First-principles data

- Na2MgNb4O8 (space group P2/m): r2SCAN for the defects, against the other code's G0W0 band edges Fermi-level limit for hole doping measured upward from the one-shot GW valence band top 0.27 eV, E_CBM(G0W0) − EF at the n-type doping limit 1.81 eV
- Ga2Co3Sb (space group #129): DFT (r2SCAN) V/N 15.2 Å^3/atom
- GaRbH3 (space group #14): DFT (r2SCAN) formation energy from the elements -0.27 eV/atom
- ScRbF4 (space group #63): DFT (r2SCAN) calculated minimum direct band gap 6.80 eV
- Sr2GeSe2S2 (space group #40): r2SCAN+rVV10 flatness of the equilibrium crystal shape 1.05, area-weighted mean surface energy from the Wulff construction 0.61 J/m²
- Ti7CuC6N2 (space group Fm-3m): DFT (r2SCAN) largest local moment 0.29 Bohr magnetons, magnetic polarization J 0.00 T, magnitude of the spin polarization at the Fermi level 0.00 %, FM stabilisation energy against the most favourable competing order -11.3 meV per magnetic atom
- Ta2Ag2O7 (space group #227): DFT (r2SCAN) ρ 8.15 g/cc, energy relative to competing phases 70 meV/atom, cohesive energy of the solid 5.72 eV/atom, density of states at the Fermi level 0.31 per eV per atom
- Th3Sc8Cs3Se16 (space group #156): DFT (PBEsol) ρ 5.70 g/cc, energy relative to competing phases 37 meV/atom, density of states at the Fermi level 0.43 per eV per atom
- Al5Cd2Be10Au16Pt2Ir10 (space group #87): DFT (r2SCAN) bulk modulus 180 GPa
- Ir2RuCsO6 (space group #63): DFT (r2SCAN) (remark: the magnetic order is undecided) largest local moment 1.01 Bohr magnetons, magnetic polarization J 0.10 T, magnitude of the spin polarization at the Fermi level 13 %, FM stabilisation energy against the most favourable competing order 0.0 meV per magnetic atom
- (011) Ta3IrLa2O12 surface (space group #2): DFT (r2SCAN) specific surface energy 1.10 J/m²
- AlGaO3 (space group #148), fluorine at an interstitial site (F_i): r2SCAN, against HSE06's band edges donor energy level below the bottom of the conduction band 3.57 eV, EA − EV 2.47 eV, ionization energy of the deepest defect level, measured from the nearer band edge 2.47 eV
- ReHfCsN4 (space group #173): hybrid DFT (HSE06) calculated minimum direct band gap 2.78 eV
- BiPbRbTeO6 (space group #31): DFT (r2SCAN) bulk modulus 89 GPa
- V3La2Sr6LiO16 (space group #2): r2SCAN+U formation energy from the elements -3.09 eV/atom
- ordered CuGa0.75Al0.25Te2 (space group #81): r2SCAN+rVV10 V/N 26.9 Å^3/atom
- MnCuPO4 (space group #63): r2SCAN+U shear modulus 48 GPa, Young's modulus (Y) 129 GPa
- WTaC2 (space group #194): DFT (r2SCAN) ρ 15.11 g/cc, cohesive energy of the solid 8.03 eV/atom, density of states at the Fermi level 0.445 per eV per atom
- Ta9Sn3N4 (space group P63/mcm): DFT (PBEsol) ρ 13.49 g/cc, energy relative to competing phases 93 meV/atom, density of states at the Fermi level 0.47 per eV per atom
- AgB3O5 (space group #18): hybrid DFT (HSE06) calculated minimum direct band gap 4.80 eV, calculated fundamental gap including spin–orbit effects 4.71 eV, ρ 4.01 g/cc, energy relative to competing phases 33 meV/atom
- (111) ThSr2O4 surface (space group #55): DFT (r2SCAN) specific surface energy 0.96 J/m²
- Ag12Mo4O17 (space group R-3m): r2SCAN+U shear modulus 14 GPa, Young's modulus (Y) 39 GPa
- InBe2AsTe2 (space group #9): r2SCAN+rVV10 calculated Eg 1.86 eV
- HfTmRbSe4 (space group #2): r2SCAN+rVV10 (remark: 4f moments left out) magnetization M 0.00 μB/atom
- Hf5Ta2C6O2 (space group P-3m1): DFT (PBEsol) V/N 12.5 Å^3/atom
- GaZr3C2Sb (space group #160): DFT (PBEsol) bulk modulus 135 GPa
- zinc-blende cobaltous oxide: r2SCAN+U+rVV10 V/N 11.7 Å^3/atom; vs expt.: CoO (Fm-3m): volume = 9.68 Å³/atom (diffraction)
- Mo6Se7 (space group R3), (10-11) surface: DFT (r2SCAN) r²SCAN adsorption energy of NH2 -1.46 eV
- Mg11Zn4ScS16 (space group I4/mmm): DFT (r2SCAN) shear modulus 52 GPa, Young's modulus (Y) 129 GPa
- Nb13Yb6C18 (space group #166), hydrogen at an interstitial site (H_i): DFT (r2SCAN) H–host binding energy for a single guest atom 0.56 eV, volume change on inserting one H atom 3.2 Å³, M_tot(host cell + one H atom) − M_tot(host cell) 0.01 Bohr magnetons
- YTaB2F14 (space group #89): DFT (r2SCAN) formation energy from the elements -3.46 eV/atom
- Mg3Ag2Li3Na4Te8 (space group #156): DFT (r2SCAN) bulk modulus 26 GPa